First-principles data

Calculations on a sheet of GeS2 with WC yield a calculated smallest valence-to-conduction band gap at the same k-point of 1.617 eV. Calculations on RuCo3Si4 (R3) (+3% biaxial strain in the (0001) plane) with DFT (PBE) yield a lattice strain perpendicular to the (0001) planes of -2.309 %. With r2SCAN+rVV10, we obtain for rhombohedral CuGaF4 (R-3m, No. 166) a net magnetic moment μ of 0.02 μB/atom. Calculations on Mo4Se3Te5 (Pm) (at 4 GPa) with r2SCAN+rVV10 (remark: doubtful: the average over energy may be far from the value at the Fermi level itself, and can even change the other way) yield an electronic DOS in a window of about ±0.4 eV centered on the Fermi energy of 0.295 states/eV per atom. Calculations on BN (P-6m2) with rSCAN yield a calculated smallest valence-to-conduction band gap at the same k-point of 5.012 eV. When BN (hexagonal (layered), P63/mmc) is measured, the smallest direct gap is 6.42 eV (film, 300 K, photocurrent excitation spectroscopy). With DFT (LDA), we obtain for trigonal Al3AsSb2 (P3m1, No. 156) (+3% biaxial strain parallel to (11-20)) a lowest zone-center optical phonon frequency (negative if imaginary) of 50.38 1/cm. Calculations on monoclinic In5AlN6 (Cm, No. 8) with BLYP yield a cell volume per atom of 16.0 Å3/atom. With DFT (PBE), we obtain for tetragonal yttrium tantalate (P-4m2, No. 115) a lowest zone-center optical phonon frequency (negative if imaginary) of -178.1 1/cm. Calculations on ZrSiTe (P4/nmm) with DFT (r2SCAN) (remark: doubtful: it relaxed to a cell whose proportions differ from the given one's by over 8%) yield a cell volume per atom of 23.1 Å3/atom. In experiments on it, the volume is 21.58 Å³/atom (diffraction). Calculations on α-silicon nitride (+3% biaxial strain parallel to (0001), zero out-of-plane strain) with PET-OMAD-S+D3(BJ) (machine-learned potential) yield a strain energy of 30.27 meV/atom and a mean in-plane normal stress in the tension-positive convention of 14.83 GPa. Calculations on cubic NbW (Pm-3m, No. 221) with DFT (PBE) yield an electronic DOS in a window of about ±0.2 eV centered on the Fermi energy of 0.623 states/eV per atom and an avg. Fermi velocity vF of 7.740 10⁵ m/s. Calculations on orthorhombic BTO (Amm2, No. 38) (-2.4% biaxial strain parallel to (001)) with DFT (PBEsol) (remark: without LO-TO splitting) yield a top zone-centre optical mode of 547 1/cm. Experiment gives unstrained BaTiO3 (Amm2) a highest zone-centre phonon of 532 cm⁻¹ (Raman scattering). With DFT (LDA), we obtain for rhombohedral Pb4S3Se (R-3m, No. 166) (remark: without LO-TO splitting) a top zone-centre optical mode of 234 1/cm. Calculations on monoclinic SnSi3C2Ge2 (Pm, No. 6) with DFT (PBEsol) yield an electronic DOS in a window of about ±0.2 eV centered on the Fermi energy of 0.255 states/eV per atom. With SevenNet-l3i5 (machine-learned potential), we obtain for trigonal AlGaN2 (P3m1, No. 156) a cell volume per atom of 11.2 Å3/atom. Calculations on a sheet of CdBr2 with PET-OMat-S (machine-learned potential) (remark: without LO-TO splitting) yield a top zone-centre optical mode of 167 1/cm.